We ran BLYP on niobium molybdenum silicide (NbMo2Si6) in C222 and found that its D(E) averaged from about 0.2 eV below to about 0.2 eV above EF is 0.299 states/eV per atom.
We ran PBE on ordered AlP0.75Sb0.25 in R3m (-1% uniaxial strain along [0001]) and found that its E_strain is 0.965 meV/atom and its uniaxial stress (+ tensile, − compressive) is -1.309 GPa.
When hafnium tungsten oxide (HfWO5) in Pmn21 (-1% biaxial strain in the (010) plane) is calculated with PET-OMat-S (machine-learned potential), the E_strain is 3.675 meV/atom and the average in-plane stress (tensile positive) is -3.977 GPa.
When Lu2ScAlO6 in R-3 is calculated with SevenNet-l3i5 (machine-learned potential), the K0 is 140 GPa.
In experiments on unstrained GaAs (F-43m), the volume is 22.59 Å³/atom (diffraction). We ran MACE-MPA-0 (machine-learned potential) on WZ gallium arsenide (+2.4% uniaxial strain along [0001]) and found that its atomic volume is 24 Å^3/atom.
We ran MACE-MPA-0 (machine-learned potential) on tantalum tungsten nitride (Ta3W3N4) in P4mm and found that its E_f is -0.7 eV atom⁻¹.
When intermetallic Fe5Pt3Ni4 in Pm is calculated with PBEsol, the atomic volume is 12 Å^3/atom.
We ran PET-OMAD-S (machine-learned potential) on intermetallic Sc2PtGa in Fm-3m (remark: without LO-TO splitting) and found that its highest-frequency Γ mode without LO–TO splitting is 231 cm⁻¹.
We ran revPBE+D3(BJ) on B2 MgAu (+3% biaxial strain in the (111) plane) and found that its theoretical bandgap energy is 0.0 eV.
We ran LDA+SOC on dimagnesium carbide in Fm-3m and found that its theoretical bandgap energy is 0.8 eV.
When AgLiSb2F12 in R-3m (at 10 GPa) is calculated with HSE06@PBE, the theoretical minimum vertical band gap is 3.654 eV.
When tetragonal tungsten disilicide in I4/mmm (-3.6% biaxial strain in the (001) plane, other dimensions held) is calculated with PBE, the D(E) averaged from about 0.2 eV below to about 0.2 eV above EF is 0.100 states/eV per atom, the E_strain is 65.83 meV/atom and the average in-plane stress (tensile positive) is -23.14 GPa.
When intermetallic MoAl2 in I4/mmm is calculated with TPSS, the D(E) averaged from about 0.2 eV below to about 0.2 eV above EF is 0.915 states/eV per atom and the mean carrier speed at the Fermi energy is 3.073 10⁵ m/s.
We ran HSE06@PBE on magnesium cadmium zinc sulfide (MgCd2ZnS4) in Pm (+2.4% biaxial strain in the (001) plane) and found that its theoretical minimum vertical band gap is 2.527 eV.
When titanium molybdenum nitride (TiMoN2) in P63/mmc is calculated with PBEsol, the D(E) averaged from about 0.2 eV below to about 0.2 eV above EF is 0.402 states/eV per atom.
When lead zinc telluride (PbZnTe2) in P-6m2 (at 0.5 GPa) is calculated with PBE+D3(BJ), the atomic volume is 35 Å^3/atom.